Calculated properties

MACE-MPA-0 (machine-learned potential) gives Pb₂ZrSnO₆ in I4mm, No. 107 an enthalpy of formation of -2.06 eV per atom.

DFT (PBE) gives Pb₃Hf₂NbO₉ in P4/mmm, No. 123 an enthalpy of formation of -2.37 eV per atom.

DFT-LDA gives Hf₂NbN₃ in Cmmm, No. 65 (remark: doubtful: it includes the strain energy of another functional's geometry) an enthalpy of formation of -2.16 eV per atom.

Experimentally, GaN (P63mc) has a formation enthalpy of -37.7 kcal/mol, or -0.817 eV/atom (N2 equilibrium pressure). DFT (PBEsol) predicts that gallium mononitride in P6₃/mmc, No. 194 has an enthalpy of formation of -0.05 eV per atom.

PET-OMAD-S (machine-learned potential) gives InGa₂AsBi₂ in Cm, No. 8 an enthalpy of formation of -0.02 eV per atom.

PBE+rVV10L gives TaTiN2 in P-6 (remark: doubtful: it includes the strain energy of another functional's geometry) an enthalpy of formation of -1.41 eV per atom.

rev-vdW-DF2 gives WReS₂Te₂ in P3m1, No. 156 (remark: doubtful: it includes the strain energy of another functional's geometry) an enthalpy of formation of -0.22 eV per atom.

PBE+D3(BJ) predicts that Nb₂W₂S₇Se in P3m1, No. 156 has an enthalpy of formation of -1.01 eV per atom.

DFT (PBEsol) gives InGaS2 in P4/mmm an enthalpy of formation of -0.50 eV per atom.

WC predicts that WSi₃C₄ in P3m1, No. 156 (remark: doubtful: it includes the strain energy of another functional's geometry) has an enthalpy of formation of 0.06 eV per atom.

PET-OMAD-S (machine-learned potential) gives NaCd₄As₃ in R3̄m, No. 166 an enthalpy of formation of -0.17 eV per atom.

PBE+D3(BJ) gives ordered NbSe₁.₅Te₀.₅ in P3̄m1, No. 164 (P3̄m1 configuration, 5% heteroatomic pairs) an enthalpy of formation of -0.75 eV per atom.

DFT (PBEsol) gives CaMg2AsBi in P3m1 an enthalpy of formation of -0.72 eV per atom.

DFT (r2SCAN) gives K2Li8NbVO10 in P1 (remark: doubtful: it includes the strain energy of another functional's geometry) an enthalpy of formation of -2.35 eV per atom.

MACE-MPA-0 (machine-learned potential) gives NaTl-type LiCd in Fd-3m an enthalpy of formation of -0.26 eV per atom.

DFT (PBE) predicts that Sc₄YAlN₆ in C2/m, No. 12 has an enthalpy of formation of -1.63 eV per atom.

DFT (PBEsol) gives K3Cl2I in P-6m2 (remark: doubtful: it includes the strain energy of another functional's geometry) an enthalpy of formation of -1.82 eV per atom.

DFT (PBE) gives GeZnSSe in Pmm2, No. 25 an enthalpy of formation of -0.36 eV per atom.

DFT (PBE) gives TiMnB in Fmmm (remark: doubtful: it includes the strain energy of another functional's geometry) an enthalpy of formation of -0.42 eV per atom.

MACE-MPA-0+D3(BJ) (machine-learned potential) predicts that ordered In₀.₅Ga₀.₅Te in P6̄m2, No. 187 has an enthalpy of formation of -0.29 eV per atom.

PET-MAD-S 1.6 (machine-learned potential) gives Ge₅Si₇ in Cm, No. 8 an enthalpy of formation of 0.02 eV per atom.

PBE+D3(BJ) predicts that AlB₅N₄P₂ in Amm2, No. 38 has an enthalpy of formation of -0.38 eV per atom.

rev-vdW-DF2 predicts that TiWCN in R3m has an enthalpy of formation of -0.79 eV per atom.

DFT (PBE) predicts that HoTiFe8Co3 in Imm2 has an enthalpy of formation of -0.11 eV per atom.

Measurements on InSe (phase not stated) find a formation enthalpy of -28 kcal/mol (298 K). PET-OMat-S (machine-learned potential) predicts that indium(II) selenide in I4/mcm, No. 140 has an enthalpy of formation of -0.46 eV per atom.

rVV10 gives ordered Mo₀.₅W₀.₅Te₂ in P6̄m2, No. 187 an enthalpy of formation of -0.07 eV per atom.

DFT (PBE) predicts that Cd₂SnZnO₄ in P4mm, No. 99 has an enthalpy of formation of -0.94 eV per atom.

MACE-MPA-0 (machine-learned potential) predicts that Nb₃SnS₈ in R3m, No. 160 (remark: doubtful: it includes the strain energy of another functional's geometry) has an enthalpy of formation of -0.74 eV per atom.

PET-MAD-S 1.6 (machine-learned potential) gives GaAl₂BN₄ in P3m1, No. 156 an enthalpy of formation of -1.07 eV per atom.

When TiO2 (P42/mnm) is measured, the formation enthalpy is -943.9 kJ/mol (298 K, CODATA review of thermochemical data). DFT (PBEsol) gives titanium(IV) oxide in P4₂/nmc, No. 137 an enthalpy of formation of -3.05 eV per atom.

DFT (PBEsol) gives GaBP2 in P-3m1 an enthalpy of formation of 0.20 eV per atom.

In the lab, AlCu (C2/m) shows a formation enthalpy of -9.8 kcal/mol (298 K). WC gives AlCu in P4/nmm an enthalpy of formation of -0.15 eV per atom.